Calculated properties

mercury(I) nitrate (P2_1)
functional: HSE06+D3
volume: 16 Å³ per atom
experiment: volume = 15.12 Å³/atom (diffraction)

La5Ni6 (Cmmm)
functional: DFT (r2SCAN)
volume: 22 Å³ per atom

fergusonite lutetium orthoniobate
functional: hybrid DFT (HSE06)
volume: 12 Å³ per atom

α-Bi2O2(SeO3) (Aem2)
functional: DFT (r2SCAN)
volume: 16 Å³ per atom
experiment: volume = 15.91 Å³/atom (293 K, diffraction)

B4 Fe1 Sc1 (Pbam)
functional: DFT (r2SCAN)
volume: 9 Å³ per atom

Ga1 P1 S1 Zn1 (Pmn2_1)
functional: DFT (r2SCAN)
volume: 20 Å³ per atom

FeMoO4 (P-1)
functional: DFT (r2SCAN)
volume: 13 Å³ per atom

Ga1 Na1 Se1 Te1 (I2_12_12_1)
functional: r2SCAN+rVV10
volume: 29 Å³ per atom